rhombohedral lanthanum aluminium oxide, +0.5% biaxial strain in the (0001) plane | DFT (PBEsol) | length of lattice vector a 5.386 angstrom | unit cell dimension c 13.03 angstrom | mass density 6.509 g cm⁻³ | average nearest-neighbour interatomic distance 2.023 angstrom | shortest bond length from Al to its first coordination sphere 1.908 angstrom | d_max from Al to its first coordination shell 1.908 angstrom [lab value: unstrained LaAlO3 (pseudocubic perovskite, R-3c): density 6.51 g/cm³ (single crystal, 298 K); unstrained LaAlO3 (rhombohedrally distorted perovskite, R-3c): a = 3.79 Å (pseudo-cubic cell)]
RbO₃Cl (space group R3m), on the lattice of RbO3Br | r2SCAN meta-GGA | polycrystalline shear modulus in the Voigt-Reuss-Hill approximation 10.04 GPa | VRH Young's modulus 25.08 GPa | elastic stiffness c11 33.49 GPa | elastic stiffness c12 9.92 GPa | elastic stiffness c13 11.70 GPa
defect chalcopyrite cadmium gallium sulfide (space group I-4) | DFT (PBEsol) | volume per atom 22.1 Å3/atom [lab value: volume 22.37 Å³/atom (diffraction)]
BAlP₂ (space group P3m1) | PET-MAD-S 1.6+D3(BJ) (machine-learned potential) | volume per atom 15.7 Å3/atom
ScAlN₂ (space group P3m1) | DFT (PBEsol) | B0 162 GPa
α-GeTe (space group R3m), at 3 GPa | DFT (PBEsol) | B0 61 GPa [lab value: GeTe (rhombohedral, R3m) at ambient pressure: bulk modulus 38.7 GPa (ceramic, 300 K, derived from ultrasonic sound velocities)]
rock-salt ScS (space group Fm-3m), +2.25% uniaxial strain along [110] | DFT (PBEsol) | density of states within about 0.2 eV of the Fermi energy 0.505 states/eV per atom | average vF 7.391 10⁵ m/s | unscreened plasma energy averaged over polarisation directions 6.667 eV | direction-averaged resistivity scaling figure of merit (ρ0λ) 8.710 10⁻¹⁶ Ω m² | E_strained − E_unstrained 3.351 meV/atom | uniaxial stress (+ tensile, − compressive) 2.678 GPa
K8Te3Se (space group Pm-3m) | PET-OMAD-S (machine-learned potential) | formation energy per atom -1.02 eV atom⁻¹
PdIn (space group Pm-3m) | DFT (PBE) | volume per atom 18.0 Å3/atom
Cu (space group Fm-3m) | rev-vdW-DF2 | volume per atom 12.0 Å3/atom [lab value: volume 11.81 Å³/atom (diffraction)]
α-titanium, -0.8% biaxial strain in the (0001) plane | AM05 | in-plane ρλ product 12.62 10⁻¹⁶ Ω m² | ρλ product along [001] 9.537 10⁻¹⁶ Ω m² | E_strained − E_unstrained 1.405 meV/atom | average in-plane stress (tensile positive) -1.627 GPa
TiNbCN (space group I4₁md) | DFT (PBEsol) (remark: without LO-TO splitting) | highest phonon wavenumber at q = 0 (without LO–TO splitting) 667 cm^-1